First-principles data

When SbNbTe4 (P-6m2) is calculated with DFT (LDA) (remark: doubtful: it includes the strain energy of another functional's geometry), the heat of formation is -0.1 eV per atom.
When Ba2ZrTiSe6 (Pmm2) (at 6 GPa) is calculated with DFT-PBE, the lattice parameter a is 5.036 Å, the lattice parameter b is 9.979 Å, the lattice parameter c is 5.084 Å, the calculated density is 5.769 g/cm³, the average distance from each atom to its closest neighbor is 2.665 Å and the shortest center-to-vertex distance in the Zr coordination polyhedron is 2.481 Å.
We ran MACE-MPA-0 (machine-learned potential) on Al4P3As (Cm) (+2.4% (001) biaxial strain) and found that its average volume per atom is 22 Å³ per atom.
We ran DFT-PBE on BST50 (P4/mmm) and found that its calculated minimum direct band gap is 2.101 eV. As measured, BaSrTi2O6 (alloy, Pm-3m) has a smallest direct gap of 3.96 eV (film, optical transmittance).
We ran SevenNet-0 (machine-learned potential) on W3Mo2C5 (Cm) (+0.75% (100) biaxial strain) and found that its E_strained − E_unstrained is 1.967 meV atom⁻¹ and its mean in-plane stress σ_∥ (positive = tensile) is 3.960 GPa.
When TaNbO4 (Cmmm) is calculated with SevenNet-l3i5 (machine-learned potential) (remark: without LO-TO splitting), the highest-frequency Γ mode without LO–TO splitting is 614 1/cm.
We ran DFT-PBEsol on layered lithium nickel oxide (+2.4% (0001) biaxial strain) and found that its strain perpendicular to the (0001) plane is -1.680 %.
We ran WC on PtHg2 (P4/mmm) (uniaxial strain ε = -1.5% along [110]) (remark: doubtful) and found that its average electron speed at the Fermi level is 9.011 10⁵ m/s.
We ran DFT-PBE on KScCd2F8 (Cm) and found that its heat of formation is -2.8 eV per atom.
We ran PBE+D3+SOC on Ag3Cu3Al2 (R-3m) (remark: doubtful: the k-mesh, or the interpolation on it, may be too coarse) and found that its mean density of states in a window of roughly ±0.2 eV centred on E_F is 0.283 states/eV per atom.
We ran DFT (r2SCAN) on MoO2 (Fd-3m) and found that its mean density of states in a window of roughly ±0.4 eV centred on E_F is 0.657 states/eV per atom.
We ran DFT (r2SCAN) on Cd2HgSe3 (P3m1) and found that its Voigt–Reuss–Hill shear modulus is 14.68 GPa, its modulus of elasticity (Hill average) is 40.20 GPa, its C11 is 76.05 GPa, its C12 is 41.44 GPa and its C13 is 36.32 GPa.